{"compound": "ZnInSnN₃", "space_group": "Cc", "system": "O on the N site", "method": "the study of a defect (r2SCAN+rVV10, against HSE06's band edges)", "formation energy of the defect with the Fermi level at mid-gap, under growth conditions that favour it [eV]": -0.65}
{"compound": "ThSn₂O₄", "space_group": "I4/mmm", "method": "HSE06 hybrid DFT", "calculated minimum direct band gap [eV]": 2.22}
{"compound": "Hg₂Mn₃O₈ (100) surface", "space_group": "C2/m", "system": "on: cation", "method": "r2SCAN+U", "energy change upon NH₃ adsorption on a metal or metalloid ion [eV]": -1.38}
{"compound": "Ni2GeO4", "space_group": "Fd-3m", "system": "start: r²SCAN", "method": "G0W0@r2SCAN", "r2SCAN+G0W0 band gap [eV]": 3.67, "G0W0/r2SCAN lowest spin-allowed direct bandgap [eV]": 3.67, "spin splitting of the conduction band edge (r2SCAN+G0W0) [eV]": 0.00, "exchange splitting of the valence band maximum from G₀W₀ on top of r²SCAN [eV]": 0.00}
{"compound": "Li₂GdScNb₂₀O₃₂", "space_group": "P1", "system": "carriers: electrons", "method": "HSE06 hybrid DFT", "remark": "without spin-orbit coupling", "effective mass m* of electrons along the axis of smallest mass from the HSE06 hybrid functional [m₀]": 3.27, "maximum eigenvalue of the electron effective mass tensor at the HSE06 level [m₀]": 11.71, "assured HSE06 electron DOS effective mass [m₀]": 4.78, "electron complexity factor (HSE06)": 1.1, "assured Fermi surface complexity factor for electrons from HSE06": 1.1, "minimum vertical separation between the two lowest conduction bands near the CBM (HSE06) [eV]": 0.07}
{"compound": "Ca₂Bi₂O₇ (210) surface", "space_group": "Fd3̄m", "method": "r2SCAN meta-GGA", "specific surface energy [J m⁻²]": 0.9}
{"compound": "Ta₄AgSe₂", "space_group": "I4/mmm", "method": "r2SCAN+rVV10", "magnetic moment [μB/atom]": 0.0}
{"compound": "CsAu₅", "space_group": "P6/mmm", "method": "r2SCAN meta-GGA", "elastic shear modulus [GPa]": 21, "elastic modulus [GPa]": 58}
{"compound": "Y₃IrPd₃ (112̄0) surface", "space_group": "R3̄", "method": "r2SCAN meta-GGA", "vacuum work function [eV]": 3.8}
{"compound": "Si2O3Cl2", "space_group": "C2", "method": "r2SCAN+rVV10", "elastic shear modulus [GPa]": 10, "elastic modulus [GPa]": 23}
{"compound": "ordered In₀.₈Ga₀.₂As", "space_group": "I4̄", "method": "r2SCAN+rVV10", "bulk modulus K [GPa]": 63}
{"compound": "Ge3Nb14N12", "space_group": "P-6m2", "method": "GGA-PBEsol", "formation energy from the elements [eV per atom]": -1.1}
{"compound": "Pb₃Zr₂TiO₁₂", "space_group": "P2/c", "method": "G0W0@r2SCAN", "calculated Eg (G0W0) [eV]": 1.85}
{"compound": "LiRhPd3Zn3", "space_group": "R-3m", "method": "RPBE", "remark": "+2.48 eV on another face", "RPBE ΔE_ads(*C) [eV]": 2.88}
{"compound": "delta-AuSn", "space_group": "P63/mmc", "method": "r2SCAN meta-GGA", "formation energy from the elements [eV per atom]": -0.1, "experiment": "formation enthalpy -30.5 kJ/mol, or -0.158 eV per atom (at 273 K, by metal solution calorimetry)"}
{"compound": "Os₃Ir₂ZnSi₄", "space_group": "R3̄m", "system": "H at an interstitial site", "method": "r2SCAN meta-GGA", "remark": "in a cell of 30 atoms", "binding energy (BE) of one additional H atom [eV]": -1.44, "effective volume of one added hydrogen atom [Å³]": 5.6}
{"compound": "PbSbF₇", "space_group": "P1̄", "method": "r2SCAN meta-GGA", "density [g cm⁻³]": 5.53, "energy relative to competing phases [meV atom⁻¹]": 8, "E_coh per atom [eV per atom]": 3.84}
{"compound": "BaYCuTe3", "space_group": "Cmcm", "method": "the study of doping limits (r2SCAN+rVV10, against HSE06's band edges)", "p-type Fermi-level pinning energy above the valence-band maximum [eV]": -0.34, "n-type pinning energy below the CBM [eV]": 0.32}
{"compound": "Mg3Pt5B", "space_group": "P63/mcm", "method": "r2SCAN meta-GGA", "density [g cm⁻³]": 13.05, "energy relative to competing phases [meV atom⁻¹]": 231, "E_coh per atom [eV per atom]": 4.94, "density of states at the Fermi level [per eV per atom]": 0.29}
{"compound": "Ca₂BeZn₃P₄", "space_group": "P2₁/m", "method": "r2SCAN meta-GGA", "density [g cm⁻³]": 3.72, "energy relative to competing phases [meV atom⁻¹]": 12, "E_coh per atom [eV per atom]": 3.43}
{"compound": "BaGeAs₂O₆ (201) surface", "space_group": "Pa3̄", "method": "r2SCAN meta-GGA", "remark": "perhaps lowered by a distortion", "specific surface energy [J m⁻²]": 0.5}
{"compound": "Pb₁₅Zr₁₆PoO₄₈", "space_group": "Cm", "method": "r2SCAN meta-GGA", "average volume per atom [Å³ per atom]": 14}
{"compound": "perovskite SrRhO₃ (210) surface", "space_group": "Pnma", "method": "r2SCAN meta-GGA", "vacuum work function [eV]": 4.8}
{"compound": "CaZn₃Al₂", "space_group": "P6/mmm", "method": "r2SCAN meta-GGA", "average volume per atom [Å³ per atom]": 18}